| Compound | Symmetry | Theory | Volume [A^3/atom] | measured |
|---|---|---|---|---|
| Mo3Tc | Cmcm | r2SCAN | 15 | - |
| LiRaCl₃ | R3̄c, #167 | r2SCAN | 24 | - |
| cubic KTaO₃ | - | r2SCAN | 13 | volume 12.69 Å³/atom (298 K, diffraction) |
| n = 2 Ruddlesden–Popper Sr₃Ti₂O₇ | - | r²SCAN+rVV10 | 13 | volume 12.92 Å³/atom (diffraction) |
| Ra2Pt | P-3m1 | r2SCAN | 50 | - |
| SrCu₂As₂ | I4/mmm, #139 | r2SCAN | 19 | - |
| defect chalcopyrite ZnGa₂S₄ | I4̄, #82 | HSE06 | 21 | - |
| Ga₂S₃ | Imm2, #44 | r²SCAN+rVV10 | 21 | Ga2S3 (Cc): volume 21.34 Å³/atom (294 K, diffraction) |
| Hf₄CuGe | I422, #97 | r2SCAN | 19 | - |
| ZrCu₂Zn | Fm3̄m, #225 | PBEsol | 14 | volume 14.75 Å³/atom (diffraction) |
| Al₃B₄N | P3m1, #156 | r2SCAN | 9 | - |
| Li₂MgSi | F4̄3m, #216 | r2SCAN | 16 | - |